Compound & Symmetry & Case & observed & Theory & Remark & Result \\
\hline
CsSbCl3 & Pm-3m & - & - & r²SCAN+rVV10 & - & bulk elastic modulus 31 GPa \\
RbAuZn & P-3m1 & spin-orbit: if heavy & - & Ziman's formula (on r²SCAN's electron-phonon coupling, with PBEsol's spin-orbit correction) & - & temperature coefficient of the phonon-limited resistivity at room temperature (r2SCAN, with any spin-orbit correction) 0.341 % per K \\
Ca4Sc3N5 & P-3m1 & - & - & r2SCAN & - & line resistivity at 8 nm linewidth and 300 K (square cross-section, r2SCAN with any spin-orbit coupling correction) 25.2 μΩ-cm; Drude relaxation time at room temperature (r2SCAN, with any spin-orbit correction) 143.8 fs; phonon contribution to the resistivity at 77 K from Ziman's formula with the r2SCAN functional and any spin-orbit coupling (SOC) correction 0.39 μΩ-cm; ħω_p (r2SCAN, incl. any SOC correction) 2.43 eV; temperature coefficient of the phonon-limited resistivity at room temperature (r2SCAN, with any spin-orbit correction) 0.442 % per K; ratio of the resistivity along the least conductive direction to that along the most conductive 198.67 \\
Co3P & P4/nmm & - & - & r²SCAN, harmonic & - & r²SCAN maximum phonon frequency ω_max 448 cm^-1; lowest cell-doubling phonon frequency (r2SCAN, negative if imaginary) 11 cm^-1; upper bound over lower bound of the lowest forbidden phonon frequency range (DFT-r2SCAN, 1 if there is none) 1.22; harmonic ρc_v(298 K) from r2SCAN 3.23 MJ/(m³·K) \\
Ag2SiO3 & P2_12_12_1 & temperature: 300, mass of: Si, mass: 72.6 & - & Boltzmann equation in r²SCAN, with Si's mass set to 72.6 & - & Tr(κph)/3 at room temperature from the phonon Boltzmann equation at the r2SCAN level, with one atomic species assigned a different mass 1.43 W/(m K); lattice thermal conductivity along the most conductive direction at room temperature (BTE, r2SCAN, atomic mass of one element changed) 1.77 W/(m K); lowest directional κL at room temperature (r2SCAN, phonon BTE, mass of one element altered) 1.12 W/(m K); lattice thermal conductivity anisotropy κ_max/κ_min at room temperature with one element's mass changed (BTE, r2SCAN) 1.58; orientationally averaged lattice thermal conductivity κl at room temperature with monoisotopic elements and mass substitution on one species (Peierls–Boltzmann equation, r2SCAN) 1.45 W/(m K); mean relative phonon linewidth at room temperature (BTE, r2SCAN, one element's mass changed) 4.11 % \\
TbBiV2W2O12 & P2_1 & - & - & r²SCAN+U & - & bulk elastic modulus 161 GPa \\
CaOs6Si4 & P-6m2 & - & - & a learned potential, quasi-harmonic to first order, on a structure that the potential relaxed and DFT didn't & - & average linear thermal expansion coefficient at room temperature (machine-learning potential) 6.1 ppm/°C; average linear CTE (300–1000 K, MLIP) 6.6 ppm/°C; average Grüneisen parameter at room temperature from a machine-learning potential 1.71; thermal pressure coefficient αK_T at room temperature (MLIP) 4.33 MPa/K; axial thermal expansivity along a at room temperature using a machine-learned force field 15.6 ppm/°C; coefficient of thermal expansion in the b direction at room temperature calculated with a machine learning interatomic potential 15.6 ppm/°C \\
Ca16Si14BAsN32 & P2 & (001) face & - & r2SCAN & - & surface energy γ 1.68 J m-2 \\
Bi2SnS4 & Pnma & - & - & r2SCAN & - & bulk elastic modulus 27 GPa \\
LuCuTe2 & P3m1 & temperature: 900, bands: hse06, carriers: electrons, doping: 19 & - & AMSET without the carriers' screening of phonons (r²SCAN's bands fitted to HSE06's, with spin-orbit coupling) & - & polar optical phonon scattering rate of electrons in the pure crystal at 900 K 190.2 per ps; AMSET-predicted Seebeck coefficient α at 900 K for 10¹⁹ cm⁻³ electron doping -542 μV/K \\
HfTi3N & Pmn2_1 & - & - & r2SCAN & - & rigidity modulus 62 GPa; Young's modulus 163 GPa \\
HgBr2 & R-3m & - & HgBr2 (Cmc21): band gap = 3.3 eV & HSE06 & - & calculated VBM–CBM gap 2.63 eV \\
Zn3Sb2Se6 & I-43m & temperature: 900, bands: hse06, carriers: electrons, doping: 19 & - & AMSET without the carriers' screening of phonons (r²SCAN's bands fitted to HSE06's, with spin-orbit coupling) & - & electron mobility at 900 K (AMSET) 5 cm²/Vs; electron drift mobility along the second-best axis at T = 900 K from AMSET 5 cm²/Vs; ratio of POP to total scattering rate for electrons in the pristine crystal at T = 900 K 97 %; polar optical phonon scattering rate of electrons in the pure crystal at 900 K 282.2 per ps; AMSET carrier mobility at an n-type doping level of 10¹⁹ cm⁻³ and T = 900 K 4 cm²/Vs; AMSET n-type conductivity at 900 K for n = 10¹⁹ cm⁻³ 6 S/cm \\
GeTe2Se2S6O18F6 & P-1 & - & - & the Bethe-Salpeter equation (on r²SCAN's bands) & - & lowest singlet exciton binding energy from the Bethe–Salpeter equation 1.346 eV; energy separation from S1 to the first bright excitonic state 0.000 meV; energy spacing from the lowest singlet exciton (S1) to the first nondark one 0.000 meV; total oscillator strength of the lowest bright exciton 0.24 per nm³; f_osc (first bright exciton, optimal polarization) 0.7 per nm³; ΔEST 1541.5 meV \\
Pt2Ga2Ge & P-3m1 & (10-10) face & - & r2SCAN & perhaps lowered by a distortion & surface energy γ 0.76 J m-2 \\
Mg2SnN & P63/mmc & - & - & r²SCAN, from the Fermi surface & - & mean plasma energy ħω_p 6.11 eV \\
W12Si23Bi4As & P4/nmm & - & - & r2SCAN & - & cell volume per atom 15.6 Å³/atom \\
Na5Ca2N & R-3m & - & - & r²SCAN+rVV10 & - & bulk elastic modulus 15 GPa \\
CeFe4Sb12 & Im-3 & - & - & r2SCAN & - & calculated VBM–CBM gap 0.00 eV \\
Cu2MgO4 & P2/c & - & - & r2SCAN & - & formation energy -1.22 eV atom⁻¹ \\
ordered W0.875Mo0.125Te2 & P-6m2 & temperature: 300 & - & Boltzmann equation in r²SCAN+rVV10 & relaxed again to a c axis 6% shorter than its try's & average lattice thermal conductivity at room temperature from the Boltzmann transport equation with r2SCAN 16.52 W/(m K); lowest directional κL at room temperature (r2SCAN, phonon BTE) 2.48 W/(m K); κL anisotropy (max/min) at room temperature from the r²SCAN phonon BTE 9.49; average phonon linewidth-to-frequency ratio at room temperature from the Boltzmann transport equation with r2SCAN 0.34 % \\
Ti5N2 & C2/c & - & - & r2SCAN & - & CIELAB a* − b* -3.0 \\
Na7SBr2 & P4/mmm & - & - & r²SCAN+rVV10 & - & width of the transparency window above the lowest plasmon 2.77 eV; bandwidth of hyperbolic dispersion 0.29 eV; CIE 1976 a,b chroma 50; lightness in CIE L*a*b* colour space 81; a* 2; CIE b* 50 \\
Bi12SnO20 & I23 & wavelength: 248, thickness: 2000, diameter: 50, bias: 3, gap: HSE06, bands: hse06 & - & a photodiode's simulation (drift-diffusion, with HSE06's gap and carriers and r²SCAN's spectrum) & - & bandwidth (BW) as a photodiode 0.90 GHz; quantum efficiency η at λ = 248 nm 100 %; bandwidth-efficiency product 0.90 GHz; saturation photocurrent per unit area 170.5 A/cm² \\